Calculated properties

InP, -0.75% (111) biaxial strain | Vashishta (force field) | E(ε) − E(0): 1.191 meV atom⁻¹ | mean biaxial stress (tension positive): -1.017 GPa
tetragonal NbSiAs (P4/nmm), -2% (001) biaxial strain | DFT (PBE) | atomic volume: 15.9 Å³ per atom [lab value: unstrained NbSiAs (P4/nmm): volume 16.04 Å³/atom (diffraction)]